First-principles data

At the r²SCAN+rVV10 level, HfC (space group P63/mmc) shows a V/N of 12.4 Å³ per atom.
According to HSE06, tetragonal AgPN2 (space group I-42d, #122) has a V/N of 11.0 Å³ per atom.
At the r²SCAN level, monoclinic Li2Ba6AgRe3N12 (space group P21/m, #11) shows a V/N of 17.4 Å³ per atom.
At the r²SCAN level, orthorhombic Mg4BeSi10O25 (space group Ccc2, #37) shows a V/N of 13.8 Å³ per atom.
At the r²SCAN level, triclinic Cu4VO5 (space group P1, #1) shows a V/N of 11.9 Å³ per atom.
At the r²SCAN level, orthorhombic Be3Sn2P4Se (space group P222, #16) shows a V/N of 19.4 Å³ per atom.
At the optB86b-vdW level, tetragonal YSbTe4 (space group P4/nmm, #129) shows a V/N of 29.6 Å³ per atom.
At the r²SCAN+rVV10 level, orthorhombic InGaGeAs2 (space group Imm2, #44) shows a V/N of 24.7 Å³ per atom.
At the r²SCAN level, Bi4AsO4Te (space group Cmmm) shows a V/N of 19.8 Å³ per atom.
According to r²SCAN, Ba2RuH6 (space group Fm-3m) has a V/N of 14.4 Å³ per atom.
According to r²SCAN, B20 RuGe has a V/N of 14.3 Å³ per atom.
According to r²SCAN, tetragonal Ti2Nb7Ag3Cd4 (space group P4/mmm, #123) has a V/N of 18.3 Å³ per atom.
According to r²SCAN, orthorhombic Nd2B5C3 (space group Amm2, #38) has a V/N of 11.5 Å³ per atom.
At the r²SCANh level, La4Ti3O12 (space group P31c) shows a V/N of 12.6 Å³ per atom. Experiment gives La4Ti3O12 (R-3) a volume of 12.33 Å³/atom (diffraction).
According to r²SCAN, rhombohedral Al3B5 (space group R-3m, #166) has a V/N of 9.2 Å³ per atom.
According to r²SCAN, ScZrB2N (space group R3m) has a V/N of 10.8 Å³ per atom.
At the SCAN level, ullmannite-type IrSbSe (space group P213) shows a V/N of 19.8 Å³ per atom.
At the rev-vdW-DF2 level, monoclinic CAsOF7 (space group P21/m, #11) shows a V/N of 14.0 Å³ per atom.
According to r²SCAN, NbGe2 (space group P6222) has a V/N of 16.2 Å³ per atom.
At the r²SCAN+rVV10 level, cubic In3GeO6 (space group Ia-3, #206) shows a V/N of 12.4 Å³ per atom.
According to HSE06, La2O3 (space group Cmc21) has a V/N of 17.1 Å³ per atom. As measured, La2O3 (Ia-3) has a volume of 18.62 Å³/atom (diffraction).
According to r²SCAN, orthorhombic LaAlN2 (space group P212121, #19) has a V/N of 13.9 Å³ per atom.
At the r²SCAN+rVV10 level, HgZn3Te4 (space group I-42m) shows a V/N of 29.6 Å³ per atom.
At the r²SCAN+rVV10 level, Zn4Sn2SeS3Cl8 (space group Pm) shows a V/N of 24.2 Å³ per atom.